Within r²SCAN+rVV10, Ba3ZrTi2O9 (space group Amm2) (at 12 GPa) is found to have a theoretical smallest direct gap of 2.704 eV. Within QSGW, cinnabar (HgS) (+3% shear strain between [1-100] and [11-20]) is found to have a theoretical smallest direct gap of 3.090 eV. Measurements on unstrained HgS (P3121) find a band gap of 2.1 eV (red form). Within HSE06 hybrid DFT, SrTaNO2 (space group Pmc21) (-1% uniaxial strain along [010]) is found to have a theoretical smallest direct gap of 2.299 eV, a median energy of the optical transitions of 8.096 eV, an energy relative to the unstrained cell of 1.107 meV/atom and a uniaxial stress, positive in tension of -2.549 GPa. In the lab, unstrained SrTaNO2 (perovskite, I4/mcm) shows an optical gap of 2.1 eV (powder, 298 K, diffuse reflectance onset). Within LDA (VWN), NaScAg2Cl6 (space group R3) (at 6 GPa) is found to have a theoretical smallest direct gap of 2.566 eV. Within HSE06 hybrid DFT, K2TeBrCl5 (space group I4mm) (+2.4% uniaxial strain along [100]) is found to have a theoretical smallest direct gap of 3.404 eV, an energy relative to the unstrained cell of 0.682 meV/atom and a uniaxial stress, positive in tension of 0.281 GPa. LiZnCdGaSe4 (space group I-4) (+2.25% biaxial strain in the (110) plane) was studied in HSE06 hybrid DFT, where its theoretical smallest direct gap equals 2.310 eV, its hole mass (harmonic mean over directions) equals 0.403 m_e, its energy relative to the unstrained cell equals 6.378 meV/atom and its mean in-plane stress, positive in tension equals 1.821 GPa. Within B3PW91, Co4As4Te3Se (space group R3) (on the lattice of Ir4As4Te3Se) is found to have a theoretical smallest direct gap of 1.737 eV. Within PBE0-1/3, TeSe2 (space group R-3m) is found to have a theoretical smallest direct gap of 1.112 eV. kesterite Cu2ZnSnS4 (-1.2% uniaxial strain along [110]) was studied in SG4, where its theoretical smallest direct gap equals 0.205 eV. CaBi2O6 (space group P-31m) (-1% biaxial strain in the (10-10) plane) was studied in MN15, where its theoretical smallest direct gap equals 4.714 eV. YAgSe2 (space group C2/m) was studied in r2SCAN meta-GGA, where its theoretical smallest direct gap equals 2.142 eV. Within r2SCAN meta-GGA, ZrSiC2 (space group Pmc21) (remark: doubtful: the gap is so narrow that the bands may be crossed or inverted) is found to have a theoretical smallest direct gap of 0.365 eV. NiGeO2 (space group P1) (at 4 GPa) was studied in SOGGA11-X (remark: doubtful), where its theoretical smallest direct gap equals 2.115 eV. Within rev-vdW-DF2, HfW2O8 (space group P-3m1) is found to have a theoretical smallest direct gap of 3.692 eV. RhTeCl (space group C2/m) was studied in r²SCAN+D3(BJ), where its theoretical smallest direct gap equals 0.971 eV. As measured, RhTeCl (C2/m) has a band gap of 0.7 eV (295 K, transmission EELS excitation onset). CuHg2GaTe4 (space group I-4) was studied in r²SCANh, where its theoretical smallest direct gap equals 0.578 eV.